Calculated properties

crystal	space group	theory	volume [Å³ per atom]	observed
monoclinic PdBr3	C2/c	r2SCAN+rVV10	26.0	-
tetragonal Mg2Pd4Pt2P	I4/mmm	r²SCAN	16.0	-
rhombohedral FeInO3	R-3	r2SCAN+U	11.5	FeInO3 (P63/mmc): volume 11.67 Å³/atom (296 K, diffraction)
V5Si	Cmmm	r²SCAN	13.1	-
hexagonal CaNi4Cu	P-6m2	r²SCAN	13.6	-
La6PTe3S2	C2/m	r2SCAN+rVV10	29.7	-
monoclinic Ag3Sn4Se8	C2/m	r2SCAN+rVV10	23.9	-
orthorhombic MnAu5Al2	Pbam	r²SCAN	16.6	-